Calculated properties

optB86b-vdW run on TiMo2SnS8 (space group No. 12) finished: density of states within about 0.4 eV of the Fermi level = 0.469 states/eV per atom
revTPSS run on ordered TiSi0.5Ge1.5 (space group No. 5) finished: density of states within about 0.4 eV of the Fermi level = 0.357 states/eV per atom
PBE run on Ta3IrO8 (space group No. 10) (remark: doubtful) finished: density of states within about 0.4 eV of the Fermi level = 0.328 states/eV per atom
r2SCAN run on WPtS2Se2 (space group No. 44) finished: density of states within about 0.4 eV of the Fermi level = 0.444 states/eV per atom
MS2 run on VO2 (space group No. 141) finished: density of states within about 0.4 eV of the Fermi level = 0.406 states/eV per atom, spin polarisation near the Fermi level = 99.98 %, largest spin moment on one atom = 1.100 μB
PBE run on WNbSi4 (space group No. 141) finished: density of states within about 0.4 eV of the Fermi level = 0.270 states/eV per atom
optB86b-vdW run on NbW3S7Se (space group P3m1), +2% uniaxial strain along [1-100], other dimensions held finished: density of states within about 0.4 eV of the Fermi level = 0.192 states/eV per atom
PBEsol run on InCuO (space group No. 67), under an applied pressure of 15 GPa finished: density of states within about 0.4 eV of the Fermi level = 0.240 states/eV per atom
PBEsol run on Sn2Si4C5Ge (space group Cm), +2.25% shear strain between [010] and [100] finished: density of states within about 0.4 eV of the Fermi level = 0.126 states/eV per atom, energy relative to the unstrained cell = 1.794 meV/atom, shear stress = 1.903 GPa
rVV10 run on B2NSb (space group No. 38) finished: density of states within about 0.4 eV of the Fermi level = 0.374 states/eV per atom
PBE run on WMoPt3Al7 (space group No. 149), ε_biax = -1.5% in the (11-20) plane finished: density of states within about 0.4 eV of the Fermi level = 0.439 states/eV per atom, energy relative to the unstrained cell = 5.800 meV/atom, mean in-plane stress, positive in tension = -4.043 GPa
optB86b-vdW run on Hf3W3Al2C4 (space group No. 156) finished: density of states within about 0.4 eV of the Fermi level = 0.411 states/eV per atom
PBE run on BiFeO3 (space group No. 12) (remark: not the ground state) finished: density of states within about 0.4 eV of the Fermi level = 0.573 states/eV per atom, spin polarisation near the Fermi level = -54.40 %, largest spin moment on one atom = 3.028 μB; vs measured: BiFeO3 (R3c): ordered moment 3.9 μB (for Fe, give or take 0.2, including the spin that spreads onto neighbouring oxygen, at 5 K, by inelastic neutron scattering, on a single crystal)
PBEsol run on Al4Hf2C5 (space group No. 166) finished: density of states within about 0.4 eV of the Fermi level = 0.151 states/eV per atom
optB88-vdW run on PdSe2 (space group No. 61) (remark: doubtful: the cell's symmetry or starting geometry may have kept it from a lower structure) finished: density of states within about 0.4 eV of the Fermi level = 0.605 states/eV per atom
PBEsol run on CaMnN2 (space group No. 194), ferromagnetic finished: density of states within about 0.4 eV of the Fermi level = 0.175 states/eV per atom, spin polarisation near the Fermi level = 9.19 %, largest spin moment on one atom = 2.588 μB